Simulation summary

Al₂NP in P3m1
functional: vdW-DF2
calculated smallest direct gap: 0.147 eV

MgYCu₂ in Fm-3m
functional: DFT (r2SCAN)
bulk modulus: 75 GPa

TlTeS in P1, +0.75% biaxial strain in the (001) plane
functional: DFT (PBEsol)
remark: doubtful
static permittivity: 56.6

TaIr₃Al₂ in P4/mmm
functional: hybrid DFT (HSE06)
remark: doubtful: it includes the strain energy of another functional's geometry
energy of formation: -1.07 eV/atom

RbTaO₃ in Pm-3m
functional: DFT (r2SCAN)
volume: 13.2 Å³/atom
measured: RbTaO3 (C2/m): volume = 16.53 Å³/atom (diffraction)

ordered Sn₀.₁Ge₀.₃Si₀.₆ in R3m, biaxially strained by +1.2% in the (0001) plane
functional: r2SCAN+SOC
calculated band gap: 0.25 eV

LiTaOsPb in F-43m
functional: MS0
hole mass (harmonic mean over directions): 0.466 m_e

Hf₂CSe in R-3m
functional: PET-MAD-S 1.6 (machine-learned potential)
shear modulus (Hill average): 114.5 GPa
Young's modulus (Hill average): 273.9 GPa
elastic constant C11: 298.4 GPa
elastic constant C12: 68.86 GPa
elastic constant C13: 74.08 GPa
elastic constant C33: 323.2 GPa

MgGa₂ in P-62m
functional: r2SCAN+SOC
volume: 18.6 Å³/atom
measured: MgGa2 (P63/mmc): volume = 19.01 Å³/atom (diffraction)

SnIn₂GeN₄ in I-42m
functional: DFT (r2SCAN)
remark: without LO-TO splitting
top optical phonon: 669 cm-1

AgI₃ in R-3m
functional: DFT (PBEsol)
lowest optical phonon at the zone centre (negative if imaginary): 36.82 cm⁻¹

Bi₃InS₆ in R3m
functional: PET-MAD-S 1.6+D3(BJ) (machine-learned potential)
remark: without LO-TO splitting
top optical phonon: 280 cm-1

Zn₄AlGa₃O₁₀ in Fmm2
functional: DD-RSH-CAM
calculated smallest direct gap: 3.721 eV

VMoNi₁₀ in P-1
functional: DFT (r2SCAN)
density: 9.277 g/cm³
mean distance to the nearest neighbour: 2.453 Å
lattice constant a: 4.343 Å
lattice constant b: 5.557 Å
lattice constant c: 6.108 Å
mean distance from V to its 12 nearest neighbours: 2.482 Å

Ca₂RhGaN in P4/mmm
functional: PET-OMat-S (machine-learned potential)
shear modulus (Hill average): 35.09 GPa
Young's modulus (Hill average): 90.54 GPa
elastic constant C11: 115.4 GPa
elastic constant C12: 13.91 GPa
elastic constant C13: 47.01 GPa
elastic constant C33: 276.5 GPa

KAgSe in Cmcm
functional: PET-OMat-S (machine-learned potential)
energy of formation: -0.69 eV/atom